First-principles data

LDA run on Nb2O5 (Pbam) finished: calculated band-gap energy = 2.6 eV; vs observed: Nb2O5 (U3O8 type): band gap 3.3 eV
GGA-PBEsol run on HfZrTi2N4O2 (P1) finished: calculated band-gap energy = 1.6 eV
rev-vdW-DF2 run on Ge2PbC3 (P3m1) finished: calculated band-gap energy = 0.0 eV
PBE0@PBE run on InGaSe2 (R3m), isolated sheet, 2-layer slab finished: calculated band-gap energy = 2.3 eV
HSE06 run on hafnium titanate(100) surface (Pmn2_1), 7.8 Å thick layer finished: calculated band-gap energy = 5.5 eV; vs observed: HfTiO4 (orthorhombic, Pbcn): optical gap 3.42 eV (film, annealed, indirect allowed transition, XPS Hf:Ti 0.38:0.62, optical absorption)
HSE06@PBE run on Ag5PS4I2 (Amm2) finished: calculated band-gap energy = 2.1 eV
r2SCAN+D3(BJ)-ATM run on niobium nitride (I4_1md) finished: calculated band-gap energy = 0.5 eV; vs observed: NbN (δ, cubic, Fm-3m): band gap 0 eV (a metal, no gap)
HSE06@PBE run on aluminum nitride, thin (001)-oriented layer, thickness ≈ 8 Å finished: calculated band-gap energy = 4.4 eV
PBE+D3 run on cubic rubidium hexabromostannate finished: calculated band-gap energy = 1.3 eV
r2SCAN+D3(BJ) run on vulcanite copper monotelluride, isolated sheet, 2-layer slab finished: calculated band-gap energy = 0.0 eV
PBE+D3(BJ) run on PbSiC2(11-20) surface (P3m1), 8.5 Å thick layer finished: calculated band-gap energy = 0.0 eV
LDA run on TiRuNiAl(110) surface (P4mm), 6.4 Å thick layer finished: calculated band-gap energy = 0.0 eV
GGA-PBEsol run on rubidium chloride (Pm-3m) finished: calculated band-gap energy = 4.9 eV; vs observed: RbCl (Fm-3m): band gap 8.5 eV
PBE0@PBE run on MgZnO2(010) surface (Cm), 6.5 Å thick layer finished: calculated band-gap energy = 4.6 eV; vs observed: Mg0.5Zn0.5O (alloy): band gap 4.5 eV (film)
GGA-PBE run on TiNiGe (Pnma), (010) surface, 5.6 Å film finished: calculated band-gap energy = 0.0 eV
HSE06 run on V2Te3 (R-3) finished: calculated band-gap energy = 0.0 eV